Simulation summary

orthorhombic AgCoF4 in Cmmm, #65 by DFT (PBEsol) (remark: not the ground state) => atomic volume 13.5 Å^3/atom
triclinic Tl8S2TeSe in P-1, #2 by hybrid DFT (HSE06) (remark: doubtful: it relaxed to a cell whose proportions differ from the given one's by over 8%) => atomic volume 35.1 Å^3/atom
beta-CuCNS in R3m by PET-OMat-S (machine-learned potential) => atomic volume 17.5 Å^3/atom; vs measured: CuCNS (Pbca): volume 16.53 Å³/atom (diffraction)
tetragonal Rb2PdH2 in I4/mmm, #139 by DFT (r2SCAN) => atomic volume 23.7 Å^3/atom
rhombohedral Sc2SbSe in R-3m, #166 by DFT (PBEsol) => atomic volume 22.0 Å^3/atom
L12 AuCu3 in Pm-3m, #221 by DFT (r2SCAN) => atomic volume 13.0 Å^3/atom; vs measured: volume 13.08 Å³/atom (diffraction)
monoclinic Cu2NiPd4 in C2/m, #12 by DFT (PBEsol) => atomic volume 13.1 Å^3/atom
double perovskite Sr2LuBiO6 by DFT (PBEsol) => atomic volume 14.4 Å^3/atom
orthorhombic InGa2Y2ScN6 in Amm2, #38 by DFT (PBEsol) => atomic volume 14.0 Å^3/atom
orthorhombic Hf3Nb3Pd4Al6 in Amm2, #38 by HSE12s => atomic volume 17.4 Å^3/atom
monoclinic Hf3TaS2Te5Se in Pm, #6 by rVV10 => atomic volume 27.9 Å^3/atom
orthorhombic Rb2LiSb in Cmcm, #63 by DFT (PBEsol) => atomic volume 38.2 Å^3/atom